Computed values

trigonal silver(I) dicyanamide (space group P3121, #152) was studied in DFT-PBEsol (remark: doubtful: two programs disagree under PBEsol), where its volume equals 14.5 Å³ per atom. Experimentally, AgC2N3 (Pnma) has a volume of 14.53 Å³/atom (diffraction).

B2 CoFe (space group Pm-3m, #221) was studied in TM, where its density of states within about 0.2 eV of the Fermi level equals 0.659 states/eV per atom, its mean Fermi velocity equals 4.289 10⁵ m/s, its spin polarisation near the Fermi level equals -55.48 % and its largest spin moment on one atom equals 2.789 μB. As measured, it has an ordered moment of 3 μB (CuZn type, for Fe, ordered state).

Within DFT-HSE06, SnCGeSi5 (space group Pmm2) (+2.25% shear strain between [001] and [010]) is found to have a density of states within about 0.2 eV of the Fermi level of 0.048 states/eV per atom, an energy relative to the unstrained cell of 2.297 meV/atom and a shear stress of 1.718 GPa.

Al2WO6 (space group P-31m, #162) (at 7.5 GPa) was studied in DFT-HSE06, where its calculated band gap equals 3.88 eV.

YMnIrGe2 (space group F222, #22) was studied in DFT-r2SCAN, where its net moment equals 0.70 μB per atom.

RbKNaSb (space group F-43m, #216) was studied in DFT-PBEsol, where its hole mass (harmonic mean over directions) equals 0.274 m_e, its shear modulus (Hill average) equals 7.96 GPa, its Young's modulus (Hill average) equals 20.58 GPa, its elastic constant C11 equals 26.15 GPa and its elastic constant C12 equals 11.82 GPa.

stannite Cu2HgGeTe4 (space group I-42m, #121) was studied in DFT-PBEsol, where its energy of formation equals -0.08 eV per atom.

Ni2In-type SrF2 (space group P63/mmc) was studied in DFT-r2SCAN, where its density equals 4.965 g/cm³, its mean distance to the nearest neighbour equals 2.517 Å, its lattice constant a equals 4.135 Å, its lattice constant c equals 5.674 Å and its shortest distance from Sr to another atom equals 2.387 Å. When SrF2 (fluorite, Fm-3m) is measured, the density is 4.24 g/cm³.

MgV2S6 (space group C2/m, #12) was studied in DFT-r2SCAN (remark: doubtful), where its mean electronic relative permittivity equals 9.058 and its long-wavelength refractive index (mean over directions) equals 3.010.

MgPbAsP (space group I212121, #24) was studied in AK13, where its hole mass (harmonic mean over directions) equals 0.291 m_e.

ZnAgVO4 (space group I-4, #82) was studied in PET-OMat-S (machine-learned potential), where its shear modulus (Hill average) equals 17.90 GPa, its Young's modulus (Hill average) equals 47.58 GPa, its elastic constant C11 equals 72.66 GPa, its elastic constant C12 equals 44.15 GPa, its elastic constant C13 equals 33.32 GPa and its elastic constant C33 equals 56.93 GPa.

Within DFT-r2SCAN, K4ZnSb2 (space group R-3m, #166) (-1% biaxial strain in the (10-10) plane) is found to have a static permittivity of 7.7.